First-principles data

According to r²SCAN+rVV10, B3 K1 O14 Pb3 S2 (space group P3, #143) has a net spin moment of 0.00 μB/atom. At the PBE level, rhombohedral V$_2$O$_3$ shows an average volume per atom of 9.8 A^3/atom. Measurements on it find a volume of 9.88 Å³/atom (diffraction). At the r2SCAN level, AgO2 (space group R-3m) shows an enthalpy of formation of 0.04 eV/atom. According to PBE, β-WP$_2$ has an enthalpy of formation of -0.41 eV/atom. At the r²SCAN+rVV10 level, O4 Pt1 V1 (space group I4$_1$md, #109) shows a theoretical density of 8.36 g/cm³, a formation energy with respect to competing phases of 8 meV/atom and an atomization energy per atom of 5.45 eV/atom. According to r²SCAN+D4, Al1 F1 O1 (space group R3m, #160) has a calculated VBM–CBM gap of 6.26 eV. According to PBE, Bi1 I1 La4 O4 (space group Cmmm, #65) has an average volume per atom of 23.4 A^3/atom. At the PBE level, Bi3 Ca2 Cs3 Sr1 (space group Cmme, #67) shows an average volume per atom of 48.1 A^3/atom. At the HSE06 level, La1 O6 Ra2 Re1 (space group Fm$\bar{3}$m, #225) shows a theoretical density of 8.91 g/cm³ and a formation energy with respect to competing phases of -20 meV/atom. According to r2SCAN, K8 Na2 O5 (space group I4/m, #87) (spin-restricted) has an enthalpy of formation of -1.18 eV/atom. According to HSE06, Cs2 F6 Sc1 Tl1 (space group Fm$\bar{3}$m, #225) has a calculated VBM–CBM gap of 6.22 eV. According to optB86b-vdW, Re2 Se3 Te1 (space group P$\bar{1}$, #2) has a net spin moment of 0.00 μB/atom.